{"formula": "tetragonal OsK2Cl5Br", "sg": "I4mm", "case": "biaxially strained by -1.5% in the (001) plane", "xc": "GGA-PBE", "density of states within about 0.2 eV of the Fermi level [states/eV per atom]": 0.603, "spin polarisation near the Fermi level [%]": -99.96, "largest spin moment on one atom [μB]": 1.454, "energy relative to the unstrained cell [meV/atom]": 0.898, "mean in-plane stress, positive in tension [GPa]": -0.308}
{"formula": "hexagonal La2O3", "sg": "P-3m1", "case": "-2% uniaxial strain along [0001]", "xc": "GGA-PBE", "energy relative to the unstrained cell [meV/atom]": 2.030, "uniaxial stress, positive in tension [GPa]": -1.792}
{"formula": "rhombohedral Sn3Ge4Si3", "sg": "R3m", "case": "+3.6% [1-100]/[0001] shear strain", "xc": "GGA-PBE", "energy relative to the unstrained cell [meV/atom]": 3.606, "shear stress [GPa]": 1.200}
{"formula": "tetragonal GaIn2Sb3", "sg": "I-4m2", "xc": "DFT-LDA", "lattice constant a [Å]": 4.449, "lattice constant c [Å]": 18.94, "density [g/cm³]": 5.887, "mean distance to the nearest neighbour [Å]": 2.709}
{"formula": "orthorhombic WHfCN", "sg": "Pmn21", "xc": "GGA-PBE", "density of states within about 0.2 eV of the Fermi level [states/eV per atom]": 0.647}
{"formula": "trigonal ZnCd2MgSe4", "sg": "P3m1", "xc": "GGA-PBEsol", "mean electron effective mass [m_e]": 0.10}
{"formula": "Fe6Al2SnSi3", "sg": "P3m1", "xc": "GGA-PBEsol", "volume [Å³/atom]": 13.8}
{"formula": "trigonal TaWTiC3", "sg": "P3m1", "case": "biaxially strained by -1% in the (0001) plane", "xc": "PET-MAD-S 1.6 (machine-learned potential)", "energy relative to the unstrained cell [meV/atom]": 2.761, "mean in-plane stress, positive in tension [GPa]": -4.226}
{"formula": "Fe2CoPd3Ni2", "sg": "Pmmm", "case": "+3% biaxial strain in the (100) plane", "xc": "EAM (force field)", "energy relative to the unstrained cell [meV/atom]": 5.926, "mean in-plane stress, positive in tension [GPa]": 2.016}
{"formula": "tetragonal PdF2", "sg": "P42/mnm", "case": "at the lattice parameters of CoF2", "xc": "GGA-PBEsol", "mean distance to the nearest neighbour [Å]": 1.963, "mean distance from the Pd site to its 6 nearest neighbours [Å]": 2.025}
{"formula": "tetragonal ZnBa3P2S", "sg": "P4/mmm", "case": "0.5 GPa", "xc": "PBE+D3(BJ)", "lowest optical phonon at the zone centre (negative if imaginary) [cm⁻¹]": 25.42}
{"formula": "orthorhombic Al3Mg", "sg": "Cmmm", "case": "biaxially strained by +3% in the (001) plane", "xc": "MACE-MPA-0 (machine-learned potential)", "lowest optical phonon at the zone centre (negative if imaginary) [cm⁻¹]": 75.01}
{"formula": "cubic GaIn3N4", "sg": "P-43m", "case": "biaxially strained by -0.75% in the (001) plane", "xc": "PET-OMat-S+D3(BJ) (machine-learned potential)", "energy relative to the unstrained cell [meV/atom]": 0.868, "mean in-plane stress, positive in tension [GPa]": -1.286}
{"formula": "calcite-type FeCO3", "xc": "GGA-PBEsol", "volume [Å³/atom]": 9.4, "measured": "volume 9.75 Å³/atom (diffraction)"}
{"formula": "B11 CuTi", "xc": "AM05", "density of states within about 0.2 eV of the Fermi level [states/eV per atom]": 0.626, "mean Fermi velocity [10⁵ m/s]": 3.780}
{"formula": "monoclinic NbBiZn2N4", "sg": "Pm", "case": "biaxially strained by +1.5% in the (010) plane", "xc": "PET-OMAD-S (machine-learned potential)", "energy relative to the unstrained cell [meV/atom]": 4.372, "mean in-plane stress, positive in tension [GPa]": 3.502}
{"formula": "tetragonal HfSiTe", "sg": "P4/nmm", "case": "+3% uniaxial deformation along [110]", "xc": "PBE+D3(BJ)", "energy relative to the unstrained cell [meV/atom]": 8.966, "uniaxial stress, positive in tension [GPa]": 4.146}
{"formula": "β-NaS", "case": "biaxially strained by +3% in the (0001) plane", "xc": "PBE+D3(BJ)", "volume [Å³/atom]": 22.0, "measured": "unstrained NaS (R-3m): volume 26.23 Å³/atom (diffraction)"}
{"formula": "NaLiNb2O6", "sg": "R3", "case": "+2% biaxial strain in the (11-20) plane", "xc": "PET-OMat-S (machine-learned potential)", "volume [Å³/atom]": 12.3}
{"formula": "21R-SiC", "sg": "R3m", "case": "-0.75% uniaxial deformation along [0001]", "xc": "EDIP (force field)", "energy relative to the unstrained cell [meV/atom]": 0.745, "uniaxial stress, positive in tension [GPa]": -3.076}
{"formula": "fluorite-type CoSi2", "case": "biaxially strained by -2.25% in the (110) plane", "xc": "r2SCAN meta-GGA", "calculated band gap [eV]": 0.00}
{"formula": "h-MgO", "sg": "P63/mmc", "xc": "DFT-LDA", "volume [Å³/atom]": 11.0, "measured": "MgO (Fm-3m): volume 9.31 Å³/atom (296 K, diffraction)"}
{"formula": "monoclinic Pt3PdSi4", "sg": "Pm", "xc": "GGA-PBE", "volume [Å³/atom]": 15.3}
{"formula": "cubic S", "sg": "Pm-3m", "xc": "revPBE+D3(BJ)", "density of states within about 0.2 eV of the Fermi level [states/eV per atom]": 0.438, "elastic constant C44 [GPa]": 9.70}
{"formula": "rhombohedral InSbS3", "sg": "R3m", "xc": "DFT-LDA", "mean electron effective mass [m_e]": 0.26}
{"formula": "trigonal Nb2TiN3", "sg": "P-3m1", "xc": "GGA-PBE", "volume [Å³/atom]": 10.4}
{"formula": "trigonal SnZnN2", "sg": "P3m1", "xc": "SevenNet-l3i5 (machine-learned potential)", "lowest optical phonon at the zone centre (negative if imaginary) [cm⁻¹]": 90.87}
{"formula": "bcc Co", "xc": "r2SCAN meta-GGA", "volume [Å³/atom]": 11.0, "measured": "Co (Fm-3m): volume 11.13 Å³/atom (diffraction)"}
{"formula": "cubic HfSrO3", "xc": "LAK", "mean electron effective mass [m_e]": 0.50}
{"formula": "half-Heusler PdMnSb", "sg": "F-43m", "xc": "GGA-PBEsol", "net magnetic moment [μB/atom]": 1.36, "measured": "net moment 1.32 μB/atom"}
{"formula": "trigonal Al4TeSeS2", "sg": "P3m1", "case": "P3m1 configuration, 12% heteroatomic pairs", "xc": "PET-OMAD-S+D3(BJ) (machine-learned potential)", "formation energy [eV/atom]": -0.60}
{"formula": "monoclinic Y2Cl3", "sg": "C2/m", "xc": "GGA-PBE", "remark": "doubtful", "lattice constant a [Å]": 15.70, "lattice constant c [Å]": 10.31, "measured": "a = 15.144, b = 3.825, c = 10.077 Å (powder, Guinier X-ray diffraction, on the paper's own axes)"}